Formula; Space group; System; Functional; Remark; Result; lab value
Zr2BiSb; R3m; -1.5% uniaxial strain along [0001]; DFT (PBEsol); -; "density of states within about 0.2 eV of the Fermi level 0.290 states/eV per atom; mean Fermi velocity 3.035 10⁵ m/s; energy relative to the unstrained cell 1.098 meV/atom; uniaxial stress, positive in tension -0.940 GPa"; -
tetragonal rubidium niobate (RbNbO3); P4mm, tetragonal; -; DFT (PBEsol); -; calculated band gap 1.66 eV; -
cubic niobium(II) oxide (NbO); Pm-3m, cubic; at 5 GPa; DFT (PBEsol); -; volume 12.0 Å³ per atom; NbO (Pm-3m) at ambient pressure: volume = 12.44 Å³/atom (diffraction)
tetragonal GeSi2C2Sn; I-4m2, tetragonal; -; DFT (PBEsol); without LO-TO splitting; highest zone-center phonon frequency 607 cm⁻¹; -